Computed values

Pd2Ni in No. 139 ((101)-layered antiferromagnetic order) was studied in HSE, where its net moment equals 0.00 μB per atom. Within TM, Zn4SSePo2 in I-42m (+3% uniaxial strain along [110]) is found to have a computed band gap of 0.16 eV. Au2AgSn4 in No. 166 (at 4.5 gigapascals) was studied in rMS-RPBEl, where its density of states within about 0.2 eV of the Fermi level equals 0.376 states/eV per atom. BaSrZrS4 in P21/m was studied in HSE, where its energy of formation equals -2.00 eV per atom. MnCoCl3I in No. 1 was studied in PET-OMat-S (machine-learned potential) (remark: not the ground state), where its shear modulus (Hill average) equals 3.35 GPa, its Young's modulus (Hill average) equals 8.25 GPa, its Poisson's ratio (Hill average) equals 0.231, its longitudinal speed of sound in a polycrystal equals 1.840 km/s, its transverse speed of sound in a polycrystal equals 1.088 km/s and its elastic Debye temperature equals 110.8 K. cubic perovskite strontium ferrate(IV) in No. 221 (ε_biax = -1% in the (111) plane) was studied in r²SCAN, where its density of states within about 0.2 eV of the Fermi level equals 0.174 states/eV per atom, its spin polarisation near the Fermi level equals 6.75 %, its largest spin moment on one atom equals 3.303 μB, its energy relative to the unstrained cell equals 2.797 meV/atom and its mean in-plane stress, positive in tension equals -3.540 GPa. Experiment gives unstrained SrFeO3 (cubic perovskite, Pm-3m) an ordered moment of 2.7 μB (for Fe, 77 K, stoichiometric, helical order). Sc5Ag4Al in No. 123 was studied in HSE, where its volume equals 20.1 Å³ per atom. Within MS2, β1-trinickel silicide (ε_biax = +1% in the (110) plane) is found to have a density of states within about 0.2 eV of the Fermi level of 0.563 states/eV per atom, a mean Fermi velocity of 1.661 10⁵ m/s, an energy relative to the unstrained cell of 3.099 meV/atom and a mean in-plane stress, positive in tension of 4.627 GPa. CsRbIrCl4Br2 in No. 119 (ε_biax = +3.6% in the (001) plane) was studied in PBEsol+SOC, where its largest spin moment on one atom equals 0.224 μB and its largest orbital moment on one atom, in size equals 0.292 μB. Within GGA-PBEsol, Ba2UCu2S5 in No. 12 is found to have a largest spin moment on one atom of 1.739 μB. Li2CaMgI6 in No. 146 was studied in SevenNet-l3i5 (machine-learned potential), where its shear modulus (Hill average) equals 8.47 GPa, its Young's modulus (Hill average) equals 22.39 GPa, its elastic constant C11 equals 30.86 GPa, its elastic constant C12 equals 14.48 GPa, its elastic constant C13 equals 15.43 GPa and its elastic constant C33 equals 36.73 GPa. beryllium oxide (BeO) in No. 225 was studied in r2SCAN0, where its volume equals 5.8 Å³ per atom. When BeO (P63mc) is measured, the volume is 6.90 Å³/atom (diffraction). Within r²SCAN, Ag5Te2Se in No. 15 (ε_biax = -2.4% in the (001) plane) is found to have a lattice constant a of 4.525 Å, a lattice constant b of 13.36 Å, a lattice constant c of 13.43 Å, a density of 7.147 g/cm³, a mean distance to the nearest neighbour of 2.655 Å and a shortest distance from Te to its first shell of neighbours of 2.732 Å. Sc2AuAl in No. 123 was studied in HSE, where its energy of formation equals -0.66 eV per atom. Sr4PBiS in No. 107 was studied in GGA-PBEsol, where its volume equals 34.3 Å³ per atom. Within evGW@r2SCAN, high quartz (silica) (+2.4% uniaxial strain parallel to [0001]) is found to have a computed band gap of 9.68 eV. Experiment gives unstrained SiO2 (quartz, P3121) a band gap of 9.0 eV (approximate).